Calculated properties

MnFe2Al (Immm, No. 71), biaxially strained by +0.75% in the (100) plane ({110} in cubic notation)
functional: DFT (PBEsol)
maximum local spin moment: 2.105 Bohr magnetons

Cr2F3Cl3 (R3, No. 146), nanosheet, layer count 2
functional: LDA+U
maximum local spin moment: 2.880 Bohr magnetons

shandite-type Co3Sn2S2
functional: mBJ
maximum local spin moment: 1.122 Bohr magnetons
observed: ordered moment 0.3 μB (rhombohedral shandite, for Co, earlier transport measurements as cited)

ordered AlSb0.25As0.75 (P-42m, No. 111), Al_{As}^{×} (site 2 of 2), +1.5% biaxial strain in the (001) plane, 64-atom supercell
functional: HSE06 hybrid DFT
maximum local spin moment: 0.155 Bohr magnetons

rhombohedral perovskite CsGeBr3, Al_{Ge}, 1 out of 7
functional: DFT-LDA
maximum local spin moment: 0.299 Bohr magnetons

ordered MoSe1.75S0.25, V_{Mo}^{×} (next to 6 Se) in a sheet, supercell size: 36 atoms
functional: r2SCAN meta-GGA
maximum local spin moment: 0.266 Bohr magnetons

LiCrSSe (R3m)
functional: DFT (PBE)
maximum local spin moment: 2.792 Bohr magnetons

Cd2SeS (P-4m2), neutral Cd vacancy (next to 4 Se), 24-atom cell
functional: DFT (PBE)
maximum local spin moment: 0.003 Bohr magnetons

ordered TiCl1.5Br1.5 (R3, No. 146), nanosheet, layer count 2
functional: HSE06 hybrid DFT
maximum local spin moment: 0.824 Bohr magnetons

Cs2NaFeF6 (Fm-3m, No. 225)
functional: DFT (PBE)
maximum local spin moment: 4.300 Bohr magnetons

GeCr2SiTe6 (R3, No. 146), nanosheet, layer count 3
functional: r2SCAN+rVV10
maximum local spin moment: 3.138 Bohr magnetons

BaCrO2 (P4/mmm, No. 123)
functional: DFT (PBE)
maximum local spin moment: 3.012 Bohr magnetons